When YScCSe (space group P63mc) is calculated with PET-OMat-S (machine-learned potential), the lowest optical phonon at the zone centre (negative if imaginary) is 76.10 cm⁻¹.
When LiNaO₄Se (space group I4̄) is calculated with PBEsol, the static dielectric constant is 4.8.
We ran r2SCAN on V substituting for Zr (site 3 of 3) in Zr3TaWC5 (space group R3m) (1 in 12) and found that its lattice constant a is 3.232 Å, its lattice constant c is 39.46 Å, its mean distance from the doped site to its 6 nearest neighbours is 2.251 Å and its change in volume per atom is -1.077 %.
When a neutral Sc monovacancy (V(Sc)) (site 2 of 2) in Al₂N₆Sc₃Y (space group P2/m) (24-atom cell) is calculated with r2SCAN (remark: doubtful: the moment doesn't fit the electron count, so bands are partly filled on this k-mesh), the net spin moment of the cell is 1.819 μB and the largest spin moment on one atom is 0.226 μB.
When AlRh₂Ti(100) (space group I4/mmm) (4.1 Å film) is calculated with r2SCAN, the surface energy is 2.24 J/m².
We ran PBEsol on a W atom occupying a Ti lattice site (W(Ti)) in RuTiV (space group I4mm) (1 in 9) and found that its substitution energy is 0.77 eV.
We ran r2SCAN on Mg₃Pb₁₂S₁₀Se₃Te₂ (space group P1) (far pair) and found that its interaction energy of the pair (negative for attraction) is -0.015 eV.
When H₃HgP (space group P2₁/m) is calculated with rVV10, the volume is 17.9 Å³ per atom.
When a neutral Al monovacancy (V(Al)) (site 1 of 5) in AlN (space group R3m) (70-atom cell, N-rich) is calculated with HSE06, the formation energy is 6.92 eV.
We ran PBEsol on GeMgO₆Y₂(112̄0) (space group R3̄) (5.4 Å film) and found that its ionization energy is 6.27 eV.
We ran PBEsol on an Ir atom occupying a Hf lattice site (Ir(Hf)) in t-HfO₂ (1 in 8) and found that its net spin moment of the cell is 1 μB and its largest spin moment on one atom is 0.534 μB.
We ran HSE06 on MgTe(100) (space group P4₂/mnm) (3.9 Å film) and found that its surface energy is 0.24 J/m².
We ran r2SCAN on a Hg atom occupying an Al lattice site (Hg(Al)) (4-fold site) in Al₄NiSc (space group P2₁/m) (1 in 16) and found that its lattice constant a is 3.981 Å, its lattice constant b is 6.566 Å, its lattice constant c is 7.729 Å, its mean distance from the doped site to its 4 nearest neighbours is 2.622 Å and its change in volume per atom is 1.609 %.
We ran PBEsol on CoFeSb₂Ti₂ (space group I4̄2d) and found that its formation energy is -0.56 eV per atom.
When Pd₅Se(100) (space group C2/m) (11.5 Å film) is calculated with HSE06, the density of states within about 0.2 eV of the Fermi level is 0.536 states/eV per atom.
When AlCrSe₃ (space group Cmc2₁) is calculated with rev-vdW-DF2, the electron effective mass is 0.74 electron masses.
When the (110) surface of Tl2ZrBr6 (space group C2/m) (11.9 Å film) is calculated with HSE06 (remark: doubtful: the cells may differ in a second way, such as a distortion that only some of them made, so their differences needn't come from the stated change), the theoretical smallest direct gap is 3.844 eV.
We ran HSE06 on Ba₂Hf₃O₈(110) (space group C2/m) (5.7 Å film) and found that its theoretical band gap is 4.53 eV.
When the (010) surface of MnFeS3 (space group P21/m) (8.1 Å film) is calculated with PBEsol (remark: doubtful), the mean distance to the nearest neighbour is 2.148 Å, the distance between the film's outermost nuclei is 6.924 Å and the shortest distance between two atoms is 2.072 Å.
When Fe₂Na₂OSe₂(100) (space group I4/mmm) (8.0 Å film) is calculated with HSE12s, the magnetic moment is 1.14 μB per atom.
We ran PBEsol on Mg substituting for Li (site 2 of 2) in hexagonal LiO (space group P63/mmc) (1 in 16) and found that its net spin moment of the cell is 1 μB and its largest spin moment on one atom is 0.140 μB.
When a Se atom occupying a Cl lattice site (Se(Cl)) (site 1 of 2) in Cl₃Li₆N (space group P3̄m1) (1 in 12) is calculated with DD-r2SCANH, the theoretical gap between filled and empty levels is 0.000 eV.
When a neutral Mn monovacancy (V(Mn)) in ClHMnO (space group Cmc2₁) (32-atom cell) is calculated with BEEF-vdW, the theoretical widest gap near the Fermi level is 0.733 eV and the theoretical gap between filled and empty levels is 0.000 eV.
We ran HISS on JBW zeolite O₂Si and found that its theoretical widest gap near the Fermi level is 8.146 eV and its theoretical gap between filled and empty levels is 8.146 eV. As measured, O2Si (P3221) has an optical gap of 8.5 eV (the onset of absorption, not the exciton's peak, at 80 K, by optical absorption, on a single crystal).